calcite-type FeBO3 [R-3c] by rVV10 => formation energy -1.94 eV per atom
Mo2C [Pbcn] by r2SCAN+D4 => lattice constant a 4.711 Å, lattice constant b 6.039 Å, lattice constant c 5.200 Å [observed: a = 4.733, b = 6.029, c = 5.205 Å (orthorhombic beta phase, 300 K, Pbcn setting, powder XRD, on the paper's own axes)]